YLaAl4 [F-43m, no. 216] by DFT-PBEsol (remark: without LO-TO splitting) -> maximum zone-center phonon frequency (no LO-TO splitting) 362 cm-1
zinc-blende MgSe [F-43m], -1.5% biaxial strain in the (110) plane by DFT-PBEsol (remark: without LO-TO splitting) -> maximum zone-center phonon frequency (no LO-TO splitting) 278 cm-1
SeICl [P1, no. 1] by HSE06+D3 (remark: without LO-TO splitting) -> maximum zone-center phonon frequency (no LO-TO splitting) 388 cm-1
InGa4BP6 [P3m1] by DFT-PBEsol (remark: without LO-TO splitting) -> maximum zone-center phonon frequency (no LO-TO splitting) 717 cm-1
LaBrI2 [Cmcm], +3% biaxial strain in the (010) plane by rVV10 (remark: without LO-TO splitting) -> maximum zone-center phonon frequency (no LO-TO splitting) 147 cm-1
L21 YPd2Sn, at 10 GPa by DFT-PBEsol (remark: without LO-TO splitting) -> maximum zone-center phonon frequency (no LO-TO splitting) 197 cm-1
cesium hexafluoroaurate [R-3, no. 148], -1% biaxial strain in the (10-10) plane by DFT-PBEsol (remark: without LO-TO splitting) -> maximum zone-center phonon frequency (no LO-TO splitting) 614 cm-1 [lab value: unstrained CsAuF6 (R-3): highest zone-centre phonon 640 cm⁻¹ (powder, infrared absorption)]
CoPtH6 [R-3, no. 148] by DFT (r2SCAN) (remark: without LO-TO splitting) -> maximum zone-center phonon frequency (no LO-TO splitting) 2055 cm-1
TaCr2Mn [F-43m, no. 216] by MACE-MPA-0 (machine-learned potential) (remark: without LO-TO splitting) -> maximum zone-center phonon frequency (no LO-TO splitting) 278 cm-1
Pb4CdSTe4 [R-3m, no. 166], +1.6% biaxial strain in the (0001) plane, other dimensions held by DFT (r2SCAN) (remark: without LO-TO splitting) -> maximum zone-center phonon frequency (no LO-TO splitting) 180 cm-1
SbS2 [C2/m, no. 12], -1% biaxial strain in the (001) plane by r2SCAN+D3(BJ) (remark: without LO-TO splitting) -> maximum zone-center phonon frequency (no LO-TO splitting) 484 cm-1
Mo3Ru [Immm, no. 71] by hybrid DFT (HSE06) (remark: without LO-TO splitting) -> maximum zone-center phonon frequency (no LO-TO splitting) 240 cm-1
AgCuMgSnTe4 [I-4, no. 82], -2% uniaxial strain along [001] by MACE-MPA-0 (machine-learned potential) (remark: without LO-TO splitting) -> maximum zone-center phonon frequency (no LO-TO splitting) 223 cm-1
YZrCu2Al2 [P-6m2], on the lattice of YZrCu2Ga2 by PET-MAD-S 1.6 (machine-learned potential) (remark: without LO-TO splitting) -> maximum zone-center phonon frequency (no LO-TO splitting) 335 cm-1
Hf2ZrVN4 [Pmm2] by DFT-PBEsol (remark: without LO-TO splitting) -> maximum zone-center phonon frequency (no LO-TO splitting) 698 cm-1
YZn2Ga2 [I4/mmm, no. 139] by DFT (r2SCAN) (remark: without LO-TO splitting) -> maximum zone-center phonon frequency (no LO-TO splitting) 257 cm-1
KAgZrF6 [P312, no. 149] by DFT-PBEsol (remark: without LO-TO splitting) -> maximum zone-center phonon frequency (no LO-TO splitting) 556 cm-1
TbMn2B2 [I4/mmm] by MACE-MPA-0 (machine-learned potential) (remark: not the ground state; without LO-TO splitting) -> maximum zone-center phonon frequency (no LO-TO splitting) 460 cm-1
scheelite-type LuVO4 [I41/a] by hybrid DFT (HSE06) (remark: without LO-TO splitting) -> maximum zone-center phonon frequency (no LO-TO splitting) 874 cm-1 [lab value: highest zone-centre phonon 830 cm⁻¹ (Raman)]
Al4NPAs2 [P-42m], -1% biaxial strain in the (001) plane by GFN1-xTB (tight binding) (remark: without LO-TO splitting) -> maximum zone-center phonon frequency (no LO-TO splitting) 411 cm-1
Ti2Ga3N5 [Imm2, no. 44], on the lattice of Sc2Ga3N5 by PET-MAD-S 1.6 (machine-learned potential) (remark: without LO-TO splitting) -> maximum zone-center phonon frequency (no LO-TO splitting) 649 cm-1
MgLaPt2Al2 [P-3m1] by MACE-MPA-0 (machine-learned potential) (remark: without LO-TO splitting) -> maximum zone-center phonon frequency (no LO-TO splitting) 309 cm-1
Ag2Al [I4/mmm, no. 139] by hybrid DFT (HSE06) (remark: without LO-TO splitting) -> maximum zone-center phonon frequency (no LO-TO splitting) 206 cm-1
MgNi3S4 [P-43m] by PET-OMat-S (machine-learned potential) (remark: without LO-TO splitting) -> maximum zone-center phonon frequency (no LO-TO splitting) 443 cm-1
Cd3Hg2Zn3S8 [P3m1, no. 156] by Stillinger-Weber (force field) (remark: without LO-TO splitting) -> maximum zone-center phonon frequency (no LO-TO splitting) 446 cm-1
WSnPtS6 [Cm, no. 8] by rVV10 (remark: without LO-TO splitting) -> maximum zone-center phonon frequency (no LO-TO splitting) 389 cm-1
Sc3SiC [Pm-3m, no. 221] by BEEF-vdW (remark: without LO-TO splitting) -> maximum zone-center phonon frequency (no LO-TO splitting) 554 cm-1
CrB-type calcium monosilicide [Cmcm, no. 63], -2% uniaxial strain along [100] by DFT (r2SCAN) (remark: without LO-TO splitting) -> maximum zone-center phonon frequency (no LO-TO splitting) 377 cm-1 [lab value: CaSi (Cmcm): highest zone-centre phonon 355.9 cm⁻¹ (film, micro-Raman at room temperature)]
alpha-potassium hydrogen difluoride [I4/mcm, no. 140] by DFT-PBEsol (remark: without LO-TO splitting) -> maximum zone-center phonon frequency (no LO-TO splitting) 1575 cm-1 [lab value: highest zone-centre phonon 1450 cm⁻¹ (infrared absorption between 90 and 293 K)]
TaCoSi [F-43m] by DFT-PBEsol (remark: without LO-TO splitting) -> maximum zone-center phonon frequency (no LO-TO splitting) 344 cm-1
potassium thiogallate [I4/mcm, no. 140] by HISS (remark: without LO-TO splitting) -> maximum zone-center phonon frequency (no LO-TO splitting) 402 cm-1
SrCa5S6 [C2/m, no. 12] by PET-OMat-S (machine-learned potential) (remark: without LO-TO splitting) -> maximum zone-center phonon frequency (no LO-TO splitting) 261 cm-1